DFT results

revTPSS predicts that CdI2-type germanium diiodide (space group P$\bar{3}$m1, no. 164) (remark: it relaxed far from the starting structure) has a volume of 46.0 Å3/atom. Experiment gives GeI2 (P-6m2) a volume of 32.94 Å³/atom (diffraction).
optB86b-vdW gives hcp terbium an orientation-averaged shear modulus G of 24.4 GPa, a polycrystalline elastic modulus E of 61.3 GPa, a Poisson's ratio (polycrystalline average) of 0.257, a single-crystal elastic constant C11 of 73.6 GPa, a single-crystal elastic constant C12 of 23.3 GPa and a single-crystal elastic constant C13 of 25.0 GPa. Experiment gives Tb (P63/mmc) a shear modulus of 22.9 GPa (hcp), a Young's modulus of 57.4 GPa, a Poisson's ratio of 0.264, a C11 of 69.2 GPa (hexagonal, single crystal, 298 K), a C12 of 24.98 GPa (α, close-packed hexagonal, single crystal, 300 K) and a C13 of 21.79 GPa (α, close-packed hexagonal, single crystal, 300 K).
PBE0 gives CsCl-type InPd an E$_{f}$ of -0.72 eV per atom. As measured, it has a formation enthalpy of -122.8 kJ/mol (powder, 320 K, liquid-tin solution calorimetry).
DFT-LDA gives hexavanadium tridecaoxide (space group C2/m, no. 12) a volume of 10.8 Å3/atom. In experiments on it, the volume is 11.49 Å³/atom (diffraction).
RPBE gives CrO$_{2}$Pd delafossite a lattice parameter a of 2.973 Å and a c-axis lattice parameter of 18.416 Å. When CrO2Pd (R-3m) is measured, a = 2.923, c = 18.093 Å (delafossite, 300 K, hexagonal setting, synchrotron X-ray powder diffraction).
RPBE predicts that cadmium chloride (space group R$\bar{3}$m, no. 166) (remark: it relaxed far from the starting structure; the highest polar mode's) has a transverse optical phonon frequency at the Γ point of 193 cm-1.
GGA-PBE gives 1T-nickel ditelluride (space group P$\bar{3}$m1, no. 164) a longitudinal sound velocity of 3.19 km s⁻¹, a S-wave velocity V$_{S}$ of 1.70 km s⁻¹ and a θ$_{Debye}$ of 189 K.
MS2 gives B$_{3}$Ba$_{5}$FO$_{9}$ (space group Pnma, no. 62) a lattice parameter a of 7.636 Å, a unit-cell parameter b of 14.813 Å and a c-axis lattice parameter of 10.270 Å. Experiment gives it a = 7.608, b = 14.83, c = 10.287 Å (orthorhombic, Sr5(BO3)3F type, Pnma setting, X-ray diffraction, on the paper's own axes).
r²SCAN0 predicts that Zn2MoO4(TeO3) (space group P21) has a calculated minimum vertical gap between the valence and conduction bands of 5.97 eV.
BEEF-vdW gives rutile germanium dioxide (space group P4$_{2}$/mnm, no. 136) an E$_{f}$ of -1.55 eV per atom. Measurements on it find a formation enthalpy of -580 kJ/mol (tetragonal, 298 K).
RPBE predicts that copper zinc silicon sulfide (space group Pmn2$_{1}$, no. 31) has a volume of 19.1 Å3/atom. When it is measured, the volume is 18.26 Å³/atom (296 K, diffraction).
GGA-PBEsol predicts that rhombohedral BiI3 (space group R-3) has an E$_{f}$ of -0.45 eV per atom. When it is measured, the formation enthalpy is -150.7 kJ/mol, or -0.3905 eV/atom (298 K).
r²SCAN+D3 gives boron carbide (space group Cm, no. 8) a volume of 7.2 Å3/atom.
BLYP predicts that NdAlO3 (space group R-3c) has an E$_{f}$ of -3.35 eV per atom. In experiments on NdAlO3 (R-3c), the formation enthalpy is -1794.1 kJ/mol, or -3.7189 eV/atom (perovskite, 298 K).
PBE+D3 predicts that zinc-blende InP (space group F-43m) has a high-frequency dielectric constant of 11.2. In the lab, InP (F-43m) shows an electronic permittivity of 9.61.
an optimally tuned hybrid with spin-orbit coupling gives CsCu$_{2}$I$_{3}$ (space group Cmcm, no. 63) (r2SCAN+rVV10 optimized structure) a calculated E$_{gap}$ of 4.47 eV.
r²SCAN+rVV10 predicts that L21 AlNbNi$_{2}$ has a magnetic moment per atom of 0.00 Bohr magnetons per atom.
PET-OMAD, harmonic, on a structure that the potential relaxed and DFT didn't gives cubic aluminum phosphide a transverse optical phonon frequency at the Γ point of 431 cm-1. Experimentally, it has a zone-centre TO phonon of 54.5 meV (zincblende).
OFR2 gives thallium (space group P6$_{3}$/mmc, no. 194) a single-crystal elastic constant C33 of 56.2 GPa, a single-crystal elastic constant C44 of 7.9 GPa and a single-crystal elastic constant C66 of 3.5 GPa. In the lab, it shows a C33 of 52.8 GPa (hexagonal, single crystal, 298 K, adiabatic), a C44 of 7.3 GPa (hexagonal, single crystal, 298 K, adiabatic) and a C66 of 2.7 GPa (hcp, 300 K).
PET-OMat, Reuss's bound at 300 K, on a structure that the potential relaxed and DFT didn't gives blythite (Mn$_{5}$O$_{12}$Si$_{3}$) a compression modulus of 134 GPa. In the lab, it shows a bulk modulus of 151.6 GPa (garnet, single crystal, K0' = 6.4, high-pressure X-ray diffraction).
rVV10 gives trigonal cesium nitrate an E$_{f}$ of -1.11 eV per atom. In the lab, it shows a formation enthalpy of -121.14 kcal/mol, or -1.0506 eV/atom (298 K).
B3LYP gives Cu3Au-type HfRh$_{3}$ an E$_{f}$ of -0.93 eV per atom.
r²SCAN+rVV10, corrected for spin-orbit coupling predicts that strontium hafnate (space group Pnma, no. 62) has an E$_{f}$ of -3.71 eV per atom. Measurements on SrHfO3 (Pnma) find a formation enthalpy of -426.26 kcal/mol (298 K).
PBE+D3 gives GdCOB (space group Cm, no. 8) a high-frequency dielectric constant of 3.26.
optB88-vdW predicts that Heusler Fe$_{2}$MnSi (remark: in its own antiferromagnetic order) has a magnetic moment per atom of 0.00 Bohr magnetons per atom. Measurements on it find a saturation moment per atom of 0.625 μB (isothermal magnetization at 100 K).
BEEF-vdW, with its ensemble's spread gives rock-salt cobalt(II) oxide an E$_{f}$ of -0.64 eV per atom. When it is measured, the formation enthalpy is -239.49 kJ/mol, or -1.241 eV/atom (298 K).
r²SCANh predicts that ruthenium diselenide (space group Pa$\bar{3}$, no. 205) has a calculated E$_{gap}$ of 1.23 eV. Experimentally, it has an optical gap of 1.0 eV (298 K).
r²SCANh gives fergusonite lanthanum niobate (remark: of the electrons alone, at long wavelengths) a refractive index n of 2.05 and a birefringence δ of 0.0883. Measurements on it find a refractive index of 2.2 (at 589 nm, greatest principal value).
vdW-DF2 gives Zr5Ge3 (space group P63/mcm) a magnetic moment per atom of 0.00 Bohr magnetons per atom.
GGA-PBEsol predicts that CdI2-type manganese(II) iodide has a lattice parameter a of 4.052 Å and a c-axis lattice parameter of 6.884 Å. Experimentally, it has a = 4.14 Å (CdI2 type).
G₀W₀@PBE gives Cd12Ge17B8O58 (space group P-4) (on the r2SCAN structure) a calculated minimum vertical gap between the valence and conduction bands of 4.37 eV.
revPBE+D3 predicts that zinc-blende copper(I) bromide (remark: without LO-TO splitting) has a top zone-centre optical mode of 148 cm-1. As measured, CuBr (F-43m) has a highest zone-centre phonon of 138 cm⁻¹ (single crystal, 80 K, Raman).